DFT-HSE06 predicts that PtSnSe (P2_13) has a calculated bandgap energy of 0.79 eV.

DFT-r2SCAN predicts that double perovskite LiLa2TaO6 has a calculated bandgap energy of 4.47 eV.

r2SCAN+rVV10 predicts that Sr3In2P4 (Pnnm) has a calculated bandgap energy of 0.98 eV.

DFT-HSE06 gives SrZrGe2O7 (P21/c) a calculated bandgap energy of 5.74 eV.

DFT-HSE06 gives ZnIn2GeN4 (Pmn21) a calculated bandgap energy of 1.74 eV.

In experiments on Bi2InNbO7 (Fd-3m), the band gap is 2.7 eV. an optimally tuned hybrid with spin-orbit coupling gives Bi2InNbO7 (Imma) a calculated bandgap energy of 2.87 eV.

When Cd0.2Zn0.8Se (alloy, zincblende, F-43m) is measured, the band gap is 2.37 eV (film, 300 K, spectroscopic ellipsometry). DD-RSH-CAM with spin-orbit coupling gives CdZn4Se5 (I-4m2) a calculated bandgap energy of 2.56 eV.

DFT-HSE06 predicts that Sr2PdO3 (Immm) has a calculated bandgap energy of 2.05 eV.

DFT-HSE06 gives Na2CdS2 (P3m1) a calculated bandgap energy of 2.01 eV.

B3LYP gives Mg8Hg7SnO16 (C2/m) a calculated bandgap energy of 1.03 eV.

DFT-r2SCAN gives NbW15Rh48 (Fmm2) a calculated bandgap energy of 0.00 eV.

DFT-r2SCAN gives Zr10Ga3Sb3 (P-62m) a calculated bandgap energy of 0.00 eV.

HSE06 with spin-orbit coupling gives Mg3MoO6 (R-3) a calculated bandgap energy of 3.81 eV.

DFT-HSE06 predicts that Ge2TeSe (R-3m) has a calculated bandgap energy of 0.52 eV.

DD-r2SCANH with spin-orbit coupling gives TlAlSe2 (I4/mcm) a calculated bandgap energy of 1.22 eV.

r2SCANh gives NaCu15Mo8O32 (C2) a calculated bandgap energy of 2.17 eV.